DFT results

DFT-HSE06 run on calcium gold germanide (CaAuGe) (P-6m2, hexagonal), on the lattice of BaAuGe finished: wavenumber of the lowest-lying optical phonon at the Brillouin zone centre (negative if imaginary) = 34.49 1/cm
DFT-PBEsol run on ordered Mg0.75Zn0.25Ge2 (R-3m, rhombohedral) finished: wavenumber of the lowest-lying optical phonon at the Brillouin zone centre (negative if imaginary) = -52.87 1/cm
DFT-HSE06 run on Cu3In intermetallic (Pm-3m, cubic), on the lattice of Ag3In finished: wavenumber of the lowest-lying optical phonon at the Brillouin zone centre (negative if imaginary) = -25.53 1/cm
DFT-PBEsol run on ordered Mg0.25Zn0.75GeAs2 (P1, triclinic) finished: wavenumber of the lowest-lying optical phonon at the Brillouin zone centre (negative if imaginary) = 49.20 1/cm
DFT-PBEsol run on Cu2SnS3 (Imm2), -1% biaxial strain in the (001) plane finished: wavenumber of the lowest-lying optical phonon at the Brillouin zone centre (negative if imaginary) = 65.34 1/cm
WC run on YAuAgIn intermetallic (F-43m, cubic) finished: wavenumber of the lowest-lying optical phonon at the Brillouin zone centre (negative if imaginary) = 83.45 1/cm
DFT-r2SCAN run on sodium strontium lanthanum sulfide (NaSr2LaS4) (P2/m, monoclinic) finished: wavenumber of the lowest-lying optical phonon at the Brillouin zone centre (negative if imaginary) = 76.96 1/cm
BEEF-vdW run on Mg2La2Pd intermetallic (I4/mmm, tetragonal) finished: wavenumber of the lowest-lying optical phonon at the Brillouin zone centre (negative if imaginary) = 42.12 1/cm
DFT-r2SCAN run on IrSiTe (P21/c, monoclinic) finished: wavenumber of the lowest-lying optical phonon at the Brillouin zone centre (negative if imaginary) = 93.17 1/cm, direction-averaged lattice contribution to the thermal conductivity at room temperature = 27.04 W/(m·K), average lattice thermal conductivity of the isotopically pure crystal at room temperature = 28.12 W/(m·K)
DFT-r2SCAN run on Sc2HfZrN2O4 (C2) finished: wavenumber of the lowest-lying optical phonon at the Brillouin zone centre (negative if imaginary) = 38.35 1/cm, ⟨ε∞⟩ = 5.751, long-wavelength index of refraction (isotropic average) = 2.398
DFT (LDA) run on Pb2Ge3C (Imm2) finished: wavenumber of the lowest-lying optical phonon at the Brillouin zone centre (negative if imaginary) = 24.14 1/cm
DFT-PBEsol run on titanium rhodium germanide (TiRhGe) (P-62m, hexagonal) finished: wavenumber of the lowest-lying optical phonon at the Brillouin zone centre (negative if imaginary) = -35.02 1/cm
DFT-r2SCAN run on CuAl2-type Ta2Ni, -2% biaxial strain in the (100) plane finished: wavenumber of the lowest-lying optical phonon at the Brillouin zone centre (negative if imaginary) = 84.17 1/cm
PET-MAD-S 1.6 (machine-learned potential) run on magnesium copper tin telluride (MgCu2SnTe4) (I-4, tetragonal) finished: wavenumber of the lowest-lying optical phonon at the Brillouin zone centre (negative if imaginary) = 52.45 1/cm, direction-averaged lattice contribution to the thermal conductivity at room temperature = 7.362 W/(m·K), κL (⊥ c, 300 K) = 7.484 W/(m·K), c-axis κ_lat at room temperature = 7.120 W/(m·K), average lattice thermal conductivity of the isotopically pure crystal at room temperature = 7.521 W/(m·K)
DFT-HSE06 run on hexagonal Ni3Sn, +0.8% biaxial strain in the (0001) plane finished: wavenumber of the lowest-lying optical phonon at the Brillouin zone centre (negative if imaginary) = 97.17 1/cm
PET-OMat-S (machine-learned potential) run on Ti2NbTa3N6 (R3) finished: wavenumber of the lowest-lying optical phonon at the Brillouin zone centre (negative if imaginary) = 123.4 1/cm
DFT-HSE06 run on BaInAu2Zn intermetallic (I-4m2, tetragonal) finished: wavenumber of the lowest-lying optical phonon at the Brillouin zone centre (negative if imaginary) = 51.04 1/cm
vdW-DF3-opt2 run on tellurium disulfide (R-3m, rhombohedral) finished: wavenumber of the lowest-lying optical phonon at the Brillouin zone centre (negative if imaginary) = 110.4 1/cm
DFT-PBEsol run on CaPdSiN (P4/nmm, tetragonal) finished: wavenumber of the lowest-lying optical phonon at the Brillouin zone centre (negative if imaginary) = 107.9 1/cm, phonon-induced electrical resistivity parallel to the basal plane at room temperature = 23.32 μΩ·cm, phonon contribution to the c-axis resistivity at room temperature = 42.68 μΩ·cm, EPC constant λ = 0.366, electronic MFP λe (T = 300 K) = 9.944 nm
PET-OMat-S (machine-learned potential) run on SrSbAs (Cmcm) finished: wavenumber of the lowest-lying optical phonon at the Brillouin zone centre (negative if imaginary) = -85.07 1/cm
PET-OMat-S (machine-learned potential) run on Hf2N2Se (Immm) finished: wavenumber of the lowest-lying optical phonon at the Brillouin zone centre (negative if imaginary) = 37.75 1/cm
MACE-MPA-0 (machine-learned potential) run on copper mercury tin sulfide (Cu2HgSnS4) (I-42m, tetragonal), -2.4% uniaxial strain along [100], other dimensions held finished: wavenumber of the lowest-lying optical phonon at the Brillouin zone centre (negative if imaginary) = 42.27 1/cm
DFT-r2SCAN run on silver indium diselenide (P3m1, trigonal) finished: wavenumber of the lowest-lying optical phonon at the Brillouin zone centre (negative if imaginary) = 26.01 1/cm
DFT-HSE06 run on strontium scandium indium oxide (Sr2Sc3InO8) (Cm, monoclinic) finished: wavenumber of the lowest-lying optical phonon at the Brillouin zone centre (negative if imaginary) = 81.14 1/cm
DFT-HSE06 run on Pd3Cu2 intermetallic (R-3m, rhombohedral), at 8 GPa finished: wavenumber of the lowest-lying optical phonon at the Brillouin zone centre (negative if imaginary) = 62.69 1/cm
r²SCAN+D3(BJ) run on gallium tin selenide (GaSnSe3) (P-31m, trigonal), -0.75% biaxial strain in the (0001) plane finished: wavenumber of the lowest-lying optical phonon at the Brillouin zone centre (negative if imaginary) = 37.84 1/cm
DFT-PBEsol run on Ti4AlN2S (P-6m2, hexagonal) finished: wavenumber of the lowest-lying optical phonon at the Brillouin zone centre (negative if imaginary) = 129.4 1/cm, phonon-induced electrical resistivity parallel to the basal plane at room temperature = 23.66 μΩ·cm, phonon contribution to the c-axis resistivity at room temperature = 56.26 μΩ·cm, EPC constant λ = 0.413, electronic MFP λe (T = 300 K) = 5.252 nm
DFT-PBEsol run on TiMo2Al9 (Fmmm) finished: wavenumber of the lowest-lying optical phonon at the Brillouin zone centre (negative if imaginary) = 75.51 1/cm
DFT-PBEsol run on ordered CuIn0.5Ga0.5SeS (Fmm2, orthorhombic), -2.25% uniaxial strain along [010] finished: wavenumber of the lowest-lying optical phonon at the Brillouin zone centre (negative if imaginary) = 57.66 1/cm
DFT-r2SCAN run on copper nickel tin antimonide (Cu4Ni2Sn3Sb3) (R32, rhombohedral), +3% biaxial strain in the (11-20) plane finished: wavenumber of the lowest-lying optical phonon at the Brillouin zone centre (negative if imaginary) = 73.50 1/cm
DFT-r2SCAN run on beta-silicon nitride (P63/m, hexagonal) finished: wavenumber of the lowest-lying optical phonon at the Brillouin zone centre (negative if imaginary) = 185.0 1/cm, direction-averaged lattice contribution to the thermal conductivity at room temperature = 196.4 W/(m·K), κL (⊥ c, 300 K) = 134.3 W/(m·K), c-axis κ_lat at room temperature = 320.5 W/(m·K), average lattice thermal conductivity of the isotopically pure crystal at room temperature = 206.7 W/(m·K); vs measured: thermal conductivity = 30 W/(m K) (ceramic, hot-pressed with sintering aids), thermal conductivity = 69 W/(m K) (in the basal plane, 300 K), thermal conductivity = 180 W/(m K) (β, single crystal, along c, single grain within a sintered ceramic, thermoreflectance microscopy)
DFT-r2SCAN run on bismuth oxytelluride (I4/mmm, tetragonal), +1.6% biaxial strain in the (001) plane finished: wavenumber of the lowest-lying optical phonon at the Brillouin zone centre (negative if imaginary) = -37.76 1/cm